First-principles data

Hf4Zr3Ti (Pmn21), Y substituting for Zr (site 1 of 2), 1 in 12
functional: DFT-HSE06
density of states within about 0.4 eV of the Fermi level: 0.644 states/eV per atom

BaAu2P4 (Fddd), (100) surface, 6.5 Å film
functional: DFT-PBEsol
surface energy: 0.98 J/m2

zirconium selenide ZrSe2 (R-3m), two-dimensional (2D) nanosheet, 1-layer-thick film
functional: rVV10
calculated smallest direct gap: 1.106 eV
expt.: bulk ZrSe2 (P-3m1): smallest direct gap = 1.61 eV

Au2Sn3 intermetallic (R-3c), (11-20) surface, film thickness 10.9 Å
functional: AM05
calculated band gap: 0.00 eV